GaIrMgTi (space group F-43m, #216), -1% strain applied along the [111] axis; WC; calculated energy band gap: 1.0 eV
Te (space group Pm-3m), at 3 GPa; AM05; DOS near EF (about ±0.2 eV): 0.527 states/eV per atom; ⟨vF⟩: 16.41 10⁵ m/s; orientationally averaged unscreened plasma frequency: 11.24 eV; direction-averaged ρλ: 6.414 10⁻¹⁶ Ω m²
Cs2AgAuTe2 (space group P-6m2); HSE06 hybrid DFT; single-crystal elastic constant C33: 32.26 GPa; single-crystal elastic constant C44: 10.61 GPa; ν_VRH: 0.261; longitudinal sound velocity vl (polycrystalline): 2.729 km/s; polycrystalline shear wave velocity: 1.552 km/s; Debye temperature from elastic constants: 153.3 K
Mg2GeO4 (space group P-3m1); PET-OMat-S+D3(BJ) (machine-learned potential); volume: 11 Å3/atom [observed: Mg2GeO4 (Fd-3m): volume 10.01 Å³/atom (diffraction)]